Calculated properties

1. SrCd2P2, (0001) film, about 15 Å thick (on the ordered crystal's own axes): PBEsol electron affinity 3.66 eV
2. ordered PtNiGe0.5Si1.5 (Pm), neutral silicon monovacancy (VSi) (next to 4 Ni, 2 Pt and 2 Si), 32 atoms per supercell: PBEsol electronic density of states near the Fermi level (within about 0.4 eV) 0.269 states/eV per atom
3. ordered In0.8Al0.2Sb (Cm): HSE06 calculated E_g (direct) 0.639 eV
4. SiGe2N4 (Imma): MS2 (remark: doubtful: it includes the strain energy of another functional's geometry) enthalpy of mixing ΔH_mix from the Fd-3m end members Si3N4 and Ge3N4 -3.389 meV atom⁻¹
5. ZrWC2 (P-6m2): r²SCAN electronic density of states near the Fermi level (within about 0.2 eV) 0.149 states/eV per atom, G_Hill 157.1 GPa, modulus of elasticity (Hill average) 401.7 GPa, elastic constant C11 554.9 GPa, elastic constant C12 190.0 GPa, elastic constant C13 147.9 GPa
6. ordered Zn0.25Cd0.75O (P-43m), indium dopant on a zinc site (InZn), 1/4 substitution: r²SCAN cell parameter a 4.988 angstrom, doped-site bond distance d_avg, averaged over the 4 nearest neighbours 2.084 angstrom, per-atom volume change ΔV/V_0 2.093 %
7. inverse perovskite Ba3OPb (Pm-3m): LDA formation energy per atom -1.55 eV/atom
8. InSbTe3 (R3m), ultrathin sheet, 1-layer: LDA cleaving energy 0.30 J/m²
9. kotoite (B2Mg3O6): PBEsol cell parameter a 4.507 angstrom, b lattice parameter 5.391 angstrom, lattice constant c 8.437 angstrom; vs measured: a = 4.497, b = 5.398, c = 8.416 Å (diffraction, on the paper's own axes)
10. ordered PbSe0.5Te0.5 (R-3m), aluminum dopant on a lead site (AlPb), 1/14 substitution: MACE-MPA-0 (machine-learned potential) energy of substitution 0.34 eV
11. SSeSn3Te (P3m1), neutral native selenium interstitial (Se_i), 24 atoms per supercell, pure elements as reference: MS2 (remark: doubtful: it includes the strain energy of another functional's geometry) defect formation energy 1.50 eV
12. CrSi6Ta2(001) (C222), 12.9 Å thick: PBEsol (remark: doubtful) surface energy γ 2.44 J/m²
13. A15 Ta3Ge (Pm-3n), neutral C interstitial, 32-atom cell, Ta-rich: r²SCAN defect formation energy 1.21 eV
14. inverse spinel Ga2MgO4 (Imma): PBEsol cell parameter a 5.825 angstrom, b lattice parameter 5.917 angstrom, lattice constant c 8.258 angstrom
15. O3Y2(010) (Pbcn), 8.7 Å thick: PBE electron affinity 2.62 eV; vs measured: O3Y2 (Ia-3): electron affinity 1.84 eV
16. beta-ClCu(11-20), 7.7 Å thick: HSE06 calculated E_g (direct) 3.116 eV; vs measured: bulk ClCu (F-43m): band gap 3.4 eV
17. ordered CsCaBr0.5Cl2.5 (I4/mmm): r²SCAN calculated bandgap energy 5.56 eV
18. ordered InAl1.5Ga1.5NAs3 (C2): PBE calculated bandgap energy 0.00 eV
19. cubic CNb(001), 4.4 Å thick: LDA electronic density of states near the Fermi level (within about 0.2 eV) 0.377 states/eV per atom
20. C (R-3m), ultrathin sheet, layer count 2: rev-vdW-DF2 cleaving energy 0.39 J/m²
21. ordered LiMg0.75Cd0.25 (R-3m), indium dopant on a magnesium site (InMg) (8-fold site), 1/12 substitution: r²SCAN electronic density of states near the Fermi level (within about 0.4 eV) 0.341 states/eV per atom
22. berndtite (S2Sn) (P-3m1), ultrathin sheet, 1-layer: r²SCAN electron affinity 5.19 eV; vs measured: S2Sn (P-3m1): electron affinity 4.16 eV (single crystal, 300 K, slight surface contamination, possible band bending, XPS and IPES)
23. CCa2Si3 (R32): PBE cell parameter a 8.368 angstrom, lattice constant c 10.68 angstrom, mass per unit volume 2.715 g cm⁻³, mean NN distance 2.310 angstrom, mean nearest-neighbour (NN) distance of carbon for a coordination number of 3 1.972 angstrom
24. InScO3 (C2/m): PET-OMat-S (machine-learned potential) average volume per atom 13.1 Å^3/atom